{"formula": "W6MoN7", "sg": "Cm", "xc": "GGA-PBE", "mean atomic volume [Å³/atom]": 10.3}
{"formula": "rhombohedral IrV₃O₆", "sg": "R3m, rhombohedral", "case": "+1.5% biaxial strain in the (0001) plane", "xc": "PET-OMAD-S (machine-learned potential)", "mean atomic volume [Å³/atom]": 19.6}
{"formula": "trigonal Cd₂SSe", "sg": "P3m1, trigonal", "case": "+3% uniaxial strain along [0001]", "xc": "revTPSS", "mean atomic volume [Å³/atom]": 27.7}
{"formula": "monoclinic HfZrCl₈", "sg": "P2, monoclinic", "case": "-1.5% biaxial strain in the (001) plane", "xc": "PBE+D3(BJ)", "mean atomic volume [Å³/atom]": 26.8}
{"formula": "rhombohedral SrSi₂", "sg": "R3̄m, rhombohedral", "lab value": "SrSi2 (P4132): volume = 23.26 Å³/atom (diffraction)", "xc": "r²SCAN", "mean atomic volume [Å³/atom]": 25.0}
{"formula": "trigonal GaB₃As₂Sb₂", "sg": "P3m1, trigonal", "case": "-1.6% uniaxial strain along [0001]", "xc": "SevenNet-l3i5 (machine-learned potential)", "mean atomic volume [Å³/atom]": 17.8}
{"formula": "orthorhombic Al₃GaSb₂As₂", "sg": "Fmm2, orthorhombic", "case": "+1.6% biaxial strain in the (001) plane", "xc": "GGA-PBE", "mean atomic volume [Å³/atom]": 27.2}
{"formula": "hexagonal W₃MoTe₈", "sg": "P6̄m2, hexagonal", "xc": "rVV10", "mean atomic volume [Å³/atom]": 26.6}
{"formula": "monoclinic Sr₄Mg₃CoF₁₆", "sg": "Cm, monoclinic", "xc": "PBE+U", "mean atomic volume [Å³/atom]": 14.0}
{"formula": "cubic WAg", "sg": "Pm3̄m, cubic", "case": "at 8 GPa", "xc": "rev-vdW-DF2", "mean atomic volume [Å³/atom]": 15.9}
{"formula": "Cd2HgS3", "sg": "Imm2", "case": "-1.5% biaxial strain in the (001) plane", "xc": "MACE-MPA-0+D3(BJ) (machine-learned potential)", "mean atomic volume [Å³/atom]": 25.4}
{"formula": "L12 NbRu₃", "xc": "GGA-PBE", "mean atomic volume [Å³/atom]": 14.7}
{"formula": "MgSnO3", "sg": "R32", "xc": "GGA-PBE", "mean atomic volume [Å³/atom]": 11.6}
{"formula": "cubic ScNiP", "sg": "F4̄3m, cubic", "xc": "GGA-PBEsol", "mean atomic volume [Å³/atom]": 14.8}
{"formula": "orthorhombic ScNbSn₄", "sg": "F222, orthorhombic", "case": "+2% biaxial strain in the (010) plane", "xc": "GGA-PBE", "mean atomic volume [Å³/atom]": 23.0}
{"formula": "rhombohedral HgPCl", "sg": "R3m, rhombohedral", "xc": "PBE+D3(BJ)", "mean atomic volume [Å³/atom]": 27.3}